r2SCAN+rVV10 gives AuCoCuSe3 [P2/m, #10] a density of 7.40 g/cm3, a decomposition energy (negative if stable) of 180 meV atom⁻¹, a cohesive energy (E_coh) of 3.59 eV per atom and a density of states at the Fermi level of 0.40 per eV per atom. r2SCAN predicts that GaLaO2 [P21, #4] has a density of 5.91 g/cm3, a decomposition energy (negative if stable) of 84 meV atom⁻¹, a cohesive energy (E_coh) of 5.81 eV per atom and a density of states at the Fermi level of 0.07 per eV per atom. r2SCAN+rVV10 predicts that Au3SeF [P3m1, #156] has an E_form of -0.04 eV per atom. r2SCAN gives antimony(III) oxide (Sb2O3) [P212121, #19] a K0 of 15 GPa. In the lab, Sb2O3 (orthorhombic beta (valentinite), Pccn) shows a bulk modulus of 40 GPa (powder, 300 K, synchrotron XRD in diamond anvil cell).